Formula & Symmetry & Case & experiment & Functional & Remark & Result \\
\hline
Sn₂HfTiO₆ & Amm2 & - & - & SevenNet-l3i5 (machine-learned potential) & - & enthalpy of formation -2.39 eV/atom \\
δ2-MoN & - & (112̄0)-plane biaxial strain: -1.5% & - & DFT-PBE & - & near-Fermi-level density of states (DOS, window half-width ≈ 0.2 eV) 0.463 states/eV per atom; mean Fermi velocity ⟨vF⟩ 6.907 10⁵ m/s; elastic strain energy 10.51 meV atom⁻¹; mean in-plane stress (negative in compression) -11.27 GPa \\
wurtzite CdS & P63mc & -2.4% biaxial strain in the (0001) plane & unstrained CdS (greenockite (wurtzite), P63mc): a = 4.15, c = 6.73 Å; unstrained CdS (hexagonal, P63mc): density = 4.82 g/cm³ (298 K) & DFT-PBE & - & lattice constant a 4.100 Å; c 6.980 Å; crystallographic density Dx 4.723 g/cm³; mean NN distance 2.544 Å; shortest bond length from Cd to its first coordination sphere 2.544 Å; distance from Cd to its farthest first-shell neighbor 2.558 Å \\
calcite-type GaBO₃ & - & - & - & DFT-PBEsol & - & frequency of the lowest Γ-point optical mode (negative values denote imaginary frequencies) 214.7 cm⁻¹; average ε∞ 3.715; n_avg (long-wavelength limit, mean over directions) 1.927; birefringence Δn (ne − no) -0.110 \\
Mg₂PBr & R3m & - & - & PBE+D3(BJ) & - & conduction-band effective mass 0.19 m0 \\
AlTaO₄ & P4̄m2 & at a pressure of 4 GPa & - & DFT-PBE & - & volumetric strain -2.117 % \\
WMoS2Se2 & R3m & at 3 GPa & - & PBE+D3(BJ) & - & frequency of the lowest Γ-point optical mode (negative values denote imaginary frequencies) 40.27 cm⁻¹ \\
ordered In₀.₅Ga₀.₅N & P4̄m2 & - & In0.5Ga0.5N (alloy, wurtzite, P63mc): band gap = 1.75 eV (film, 295 K, optical absorption) & PBE+D3 & - & calculated minimum direct band gap 0.261 eV \\
ordered SrBr₁.₅I₀.₅ & P6̄m2 & (101̄0)-plane biaxial strain: +0.75% & - & HSE06@PBE & - & calculated minimum direct band gap 4.110 eV \\
NiCu₄Sn & P6₃mc & - & - & DFT-PBE & - & enthalpy of formation 0.08 eV/atom \\
In₂AlGaN₂As₂ & Fmm2 & - & - & MACE-MPA-0 (machine-learned potential) & doubtful: it relaxed to a cell whose proportions differ from the given one's by over 8% & enthalpy of formation -0.20 eV/atom \\
Ga₂InP₂As & Imm2 & uniaxially strained by -2.4% along [100] & - & PBE0@PBE & - & calculated minimum direct band gap 2.077 eV \\
SrCaRu₂O₆ & I4̄2m & -2.4% equibiaxial strain in (001), other strain components zero & - & MACE-MPA-0 (machine-learned potential) & - & elastic strain energy 15.31 meV atom⁻¹; mean in-plane stress (negative in compression) -8.922 GPa \\
VMnN & I4̄m2 & - & - & DFT-r2SCAN & doubtful: it includes the strain energy of another functional's geometry & enthalpy of formation -0.72 eV/atom \\
LiSr3NbO6 & R-3c & - & - & DFT-PBE & - & G_Hill 46.93 GPa; VRH Young's modulus 120.2 GPa; elastic stiffness constant C11 164.9 GPa; elastic stiffness constant C12 73.98 GPa; elastic stiffness constant C13 42.83 GPa \\
LaFeO₃ & R3̄c & at a pressure of 12 GPa & LaFeO3 (Pnma) at ambient pressure: ordered moment = 3.77 μB (powder, for Fe, time-of-flight neutron diffraction) & WC & - & near-Fermi-level density of states (DOS, window half-width ≈ 0.2 eV) 0.536 states/eV per atom; spin polarization near EF -67.70 %; largest local spin magnetic moment μ_spin 2.248 μ_B \\
CdHgZnS₃ & P3m1 & -3.6% equibiaxial strain in (0001), other strain components zero & - & DFT-PBEsol & - & calculated minimum direct band gap 0.502 eV \\
PbZnSe₂ & R3m & cell parameters taken from PbCdSe₂ & - & DFT (LDA) & - & calculated bandgap energy 0.67 eV \\
CuAlF₄ & R3̄m & - & - & SevenNet-0 (machine-learned potential) & - & enthalpy of formation -2.32 eV/atom \\
AlBSb₂ & R3m & (0001)-plane biaxial strain: +2.25% & - & SCAN & - & calculated bandgap energy 0.00 eV \\
ordered AlAs₀.₇₅Sb₀.₂₅ & Cm & - & - & DFT-PBEsol & - & mean atomic volume 24.3 Å^3/atom \\
Ag2Na2Cl3Br & Pmm2 & +2.4% biaxial strain in the (001) plane, other dimensions held & - & DFT-PBE & - & elastic strain energy 4.525 meV atom⁻¹; mean in-plane stress (negative in compression) 1.396 GPa \\
MoGeSi & Pnma & (001)-plane biaxial strain: -1.2% & - & DFT-PBE & - & near-Fermi-level density of states (DOS, window half-width ≈ 0.4 eV) 0.119 states/eV per atom \\
MgI₂ & - & sheet, -0.8% in-plane uniaxial strain perpendicular to the shortest lattice vector & - & MACE-MPA-0 (machine-learned potential) & without LO-TO splitting & highest Γ-point phonon frequency 296 cm⁻¹ \\